Computed values

Experimentally, SnS (Pnma) has an electron affinity of 3.65 eV (single crystal, 300 K, XPS and IPES). Calculations on a (010) slab of alpha-SnS in No. 62 (8.1 Å film) with PBE yield an electron affinity of 4.02 eV. Calculations on a two-dimensional crystal of InSe in No. 160 (2 layers) with PBE+D4 yield a cleavage energy of 0.32 J/m². With vdW-DF-C09, we obtain for a two-dimensional crystal of ordered W0.5Mo0.5Se2 in No. 12 (1 layer) an ionization energy of 5.58 eV. With r2SCAN, we obtain for Br substituting for Te (next to 2 Ag and 4 Sc) in NaAgSc2Te4 in P4/mmm (1 in 16) a substitution energy of -0.31 eV. In the lab, BN (F-43m) shows a volume of 5.91 Å³/atom (diffraction). Calculations on wurtzite BN with PET-OMat-S (machine-learned potential) yield a volume of 6.0 Å³ per atom. With r2SCAN, we obtain for a (100) slab of RuB2 in No. 59 (5.7 Å film) a mean distance to the nearest neighbour of 1.852 Å, a distance between the film's outermost nuclei of 4.123 Å and a shortest distance between two atoms of 1.702 Å. Calculations on a neutral N vacancy (site 1 of 2) in Hf4N3 in I4/mmm (35-atom cell) with vdW-DF-cx yield a density of states within about 0.4 eV of the Fermi level of 0.443 states/eV per atom. With SevenNet-0+D3(BJ) (machine-learned potential), we obtain for W3S4Se2 in No. 8 a formation energy of -0.89 eV per atom. Calculations on MgCdZn3S5 in R3m with PBEsol yield a lattice constant a of 3.885 Å, a lattice constant c of 48.08 Å, a density of 3.910 g/cm³, a mean distance to the nearest neighbour of 2.351 Å and a shortest distance between two atoms of 2.310 Å. Experimentally, SnO (P4/nmm) has an ionisation energy of 4.65 eV (film, p-type, measured in air, photoelectron spectroscopy in air). With HSEsol, we obtain for a sheet of SnO in Pmn21 (4 layers) an ionization energy of 5.60 eV. With PBE, we obtain for Ta substituting for W in WMoO6 in P4mm (1 in 4) (remark: doubtful: it includes the strain energy of another functional's geometry) a substitution energy of -0.62 eV. With revTPSS, we obtain for Ta substituting for W in K2WO4 in P-1 (1 in 4) a net spin moment of the cell of 1 μB and a largest spin moment on one atom of 0.474 μB.